1. CoSeO3·H2O (space group P21/c): r2SCAN+U+rVV10 computed Eg^dir 3.55 eV
2. GaVO4 (gallium orthovanadate) (space group C2/m): r2SCAN computed Eg^dir 2.68 eV
3. hexagonal digallium trisulfide: r2SCAN computed Eg^dir 2.31 eV; vs experimental value: Ga2S3 (Cc): band gap = 3.2 eV
4. BN (boron nitride) (space group P6_3/mmc): r2SCAN+rVV10 computed Eg^dir 4.63 eV; vs experimental value: BN (hexagonal (h-BN), P63/mmc): smallest direct gap = 6.45 eV (film, doped, 300 K, photocurrent excitation spectroscopy)